{"formula": "CoNi4Cu3", "sg": "P2/m", "xc": "HSE06", "total magnetic moment per atom [μB per atom]": 0.7}
{"formula": "neptunyl fluoride", "sg": "No. 166", "xc": "BEEF-vdW", "total magnetic moment per atom [μB per atom]": 0.2}
{"formula": "Ni4Te3SO4", "sg": "I4mm", "case": "spins alternating (110) planes", "xc": "PBEsol", "total magnetic moment per atom [μB per atom]": 0.0}
{"formula": "FeZn3O4", "sg": "No. 38", "case": "spins up-up-down", "xc": "r2SCAN-L", "total magnetic moment per atom [μB per atom]": 0.2}
{"formula": "V2FeNi5", "sg": "No. 65", "xc": "r2SCAN", "remark": "doubtful", "total magnetic moment per atom [μB per atom]": 0.2}
{"formula": "FeCoPdNi", "sg": "P2/m", "case": "+1% biaxial strain in the (001) plane", "xc": "AM05", "total magnetic moment per atom [μB per atom]": 1.4, "experiment": "unstrained FeCoPdNi (alloy, Fm-3m): saturation moment per atom = 1.453 μB (50 K, isothermal magnetization)"}
{"formula": "Fe2P2O7", "sg": "C2/m", "case": "+1% uniaxial strain along [010], other dimensions held", "xc": "PBEsol", "total magnetic moment per atom [μB per atom]": 0.7}
{"formula": "CoAl2SO8", "sg": "No. 65", "case": "+1.6% biaxial strain in the (001) plane, other dimensions held", "xc": "HSE06", "total magnetic moment per atom [μB per atom]": 0.1}